At the HSE06 level, LaP3O9 [C2221] shows a computed band gap of 7.6 eV.
At the HSE06 level, the yttrium gallium telluride Y3GaTe2 [Immm, No. 71] shows a computed band gap of 0.0 eV.
According to LDA, intermetallic MgAl7 [Fm-3m, No. 225] has a computed band gap of 0.0 eV.
According to r2SCANh, La3SbO3 [C2/m, No. 12] has a computed band gap of 1.4 eV.
At the HSE06 level, silver aluminum sulfide [P3m1, No. 156] shows a computed band gap of 2.9 eV. As measured, AgAlS2 (I-42d) has a band gap of 3.19 eV (the energy of the direct band-edge exciton, at 300 K, by thermoreflectance spectroscopy, on a single crystal).
At the r²SCAN level, intermetallic NaAu4In2 [I4/mmm, No. 139] shows a computed band gap of 0.0 eV.
According to r²SCAN, the lithium cobalt nitride LiCoN [Pnma, No. 62] has a computed band gap of 0.2 eV.
At the TASK level, B3 beryllium sulfide shows a computed band gap of 4.4 eV. Experimentally, it has a band gap of 5.5 eV.
At the r2SCAN+rVV10 level, intermetallic Sc2Co [I4/mcm, No. 140] shows a computed band gap of 0.0 eV.
At the GW (G₀W₀@r2SCAN) level, pseudobrookite-type TiSc2O5 shows a computed band gap of 5.4 eV.
According to HSE06, SrZnSnSe4 [Fdd2] has a computed band gap of 2.6 eV. As measured, SrZnSnSe4 (orthorhombic) has a band gap of 2.14 eV.
At the HSEsol level, HgPb2O2Cl2 [C2/m, No. 12] shows a computed band gap of 3.2 eV.
According to HSE06, Ruddlesden-Popper Ba2PbO4 [I4/mmm] has a computed band gap of 2.5 eV. In experiments on it, the band gap is 1.7 eV (tetragonal, powder).
According to evGW0, the silver magnesium aluminum selenide AgMg2AlSe4 [I-42m, No. 121] has a computed band gap of 3.6 eV.
At the r²SCAN level, intermetallic TiW [Cmmm, No. 65] shows a computed band gap of 0.0 eV.
According to HSE06, MgZn2P2 [P42/nmc] has a computed band gap of 1.9 eV.
According to HSE06, Zn2InPN4 [Pmn21] has a computed band gap of 2.9 eV.
At the r²SCAN level, α-VCuO3 shows a computed band gap of 0.6 eV.
According to HSE06, calcio-olivine (dicalcium silicate) has a computed band gap of 5.9 eV.
According to HSE06+D3, zircon-type ScPO4 [I41/amd] has a computed band gap of 6.8 eV. Experimentally, it has an optical gap of 7.5 eV (powder, exciton peak in VUV luminescence excitation spectrum).
According to r²SCAN, intermetallic WRu3 [P6_3/mmc, No. 194] has a computed band gap of 0.0 eV.
According to evGW0, α-cadmium diphosphide has a computed band gap of 2.2 eV. As measured, CdP2 (P43212) has a band gap of 2.06 eV (single crystal, 300 K).
At the HSE06 level, CsSbO3 [Fd-3m, No. 227] shows a computed band gap of 1.9 eV.
According to r²SCAN, intermetallic IrCu3 [Pnma, No. 62] has a computed band gap of 0.0 eV.